In the lab, unstrained InTlSe2 (I4/mcm) shows a volume of 27.77 Å³/atom (diffraction). At the DFT-LDA level, InTlSe₂ [#140] (+0.75% biaxial strain parallel to (001)) shows a volume of 25.0 Å³/atom. According to MACE-MPA-0 (machine-learned potential), Ba2H3NS6 [P-62m] has a volume of 23.0 Å³/atom.